Experiment gives NbIr3 (Pm-3m) a volume of 14.72 Å³/atom (diffraction).
Task: estimate the r²SCAN+rVV10 result for Cu3Au-type NbIr3.
Answer: average volume per atom 14.7 Å^3/atom

Task: estimate the PET-MAD-S 1.6 (machine-learned potential) result for Ti2GeWC4 [Cm].
Answer: average volume per atom 12.8 Å^3/atom

Task: estimate the DFT (PBEsol) result for Y2Ni2Cu3 [C2/m].
Answer: average volume per atom 15.7 Å^3/atom

Task: estimate the DFT (PBEsol) result for Ti3Pt2Ni [P2_1/m].
Answer: average volume per atom 14.7 Å^3/atom

Task: estimate the r2SCAN meta-GGA result for Sr3IrN3 [P6_3/m].
Answer: average volume per atom 19.4 Å^3/atom

Task: estimate the PET-MAD-S 1.6 (machine-learned potential) result for La6In2GaGe [F222].
Answer: average volume per atom 29.7 Å^3/atom

Task: estimate the DFT (PBEsol) result for CaCo2Sn2 [I4/mmm].
Answer: average volume per atom 19.3 Å^3/atom

Task: estimate the DFT (PBEsol) result for Sc3Ru2Al [P4/mmm].
Answer: average volume per atom 17.0 Å^3/atom

Task: estimate the BEEF-vdW result for Zr4MoGe3 [I4/mcm].
Answer: average volume per atom 18.7 Å^3/atom

When CdI2 (P63mc) is measured, the volume is 35.47 Å³/atom (diffraction).
Task: estimate the DFT-LDA result for 16H polytype of cadmium iodide [P6_3mc].
Answer: average volume per atom 34.2 Å^3/atom

Q: What does PET-OMat-S (machine-learned potential) give for RePt3Fe4 [Fmm2] (remark: not the ground state)?
A: The average volume per atom is 12.7 Å^3/atom.

Q: What does r2SCAN meta-GGA give for zinc metastannate (ZnSnO3) [Pnc2]?
A: The average volume per atom is 11.0 Å^3/atom.

Task: estimate the r2SCAN meta-GGA result for HfTa2Zr3GaBi2 [Amm2].
Answer: average volume per atom 21.4 Å^3/atom

Q: What does r²SCAN+D3(BJ) give for ordered Cd0.4Zn0.6S [Cm]?
A: The average volume per atom is 21.4 Å^3/atom.

Q: What does r²SCAN+rVV10 give for IrAlO4 [Cmmm]?
A: The average volume per atom is 9.8 Å^3/atom.

Q: What does DFT (PBEsol) give for Sc7Rh2Se2 [Imm2]?
A: The average volume per atom is 19.6 Å^3/atom.